Calculated properties

Within r2SCAN meta-GGA, BaAg$_4$Se$_3$ (Cmcm) is found to have an atomic volume of 24 Å³ per atom.

Within r2SCAN meta-GGA, ScB$_2$C (Pbam) is found to have an atomic volume of 9 Å³ per atom.

Within r2SCAN+rVV10, Rb$_3$AgSe$_4$ (Immm) is found to have an atomic volume of 34 Å³ per atom.

RaPuCl$_6$ (R$\bar{3}$) was studied in r2SCAN+rVV10, where its atomic volume equals 32 Å³ per atom.

Within r2SCAN+rVV10, HgBeTe2 (P-4m2) is found to have an atomic volume of 28 Å³ per atom.

Within r2SCAN+rVV10, Ba5SiAt4 (I4/m) is found to have an atomic volume of 45 Å³ per atom.

NZP (NaZr$_2$(PO$_4$)$_3$) was studied in r2SCAN meta-GGA, where its atomic volume equals 14 Å³ per atom. When it is measured, the volume is 14.15 Å³/atom (diffraction).

Within r2SCAN+rVV10, K$_3$Al$_2$Bi$_3$ (Cmcm) is found to have an atomic volume of 36 Å³ per atom.

Cs$_3$BeBr$_5$ (I4/mcm) was studied in r2SCAN+rVV10, where its atomic volume equals 36 Å³ per atom.

PbMn$_2$OsO$_8$ (Cmmm) was studied in r2SCAN+U, where its atomic volume equals 11 Å³ per atom.

Ni$_6$SnSe$_2$ (I4mm) was studied in r2SCAN meta-GGA, where its atomic volume equals 14 Å³ per atom.

Ba$_3$PAt$_2$ (C2/m) was studied in r2SCAN+rVV10, where its atomic volume equals 42 Å³ per atom.

ScPd$_2$ZnGa$_2$ (P$\bar{3}$m1) was studied in r2SCAN meta-GGA, where its atomic volume equals 16 Å³ per atom.

Within r2SCAN+rVV10, K$_2$UZr$_2$Se$_6$ (C2/m) is found to have an atomic volume of 29 Å³ per atom.

CsTl$_2$ClF$_2$ (P2$_1$/m) was studied in r2SCAN+rVV10, where its atomic volume equals 28 Å³ per atom.

Within r2SCAN+U, LiCoPdF$_6$ (P4$_2$nm) is found to have an atomic volume of 11 Å³ per atom.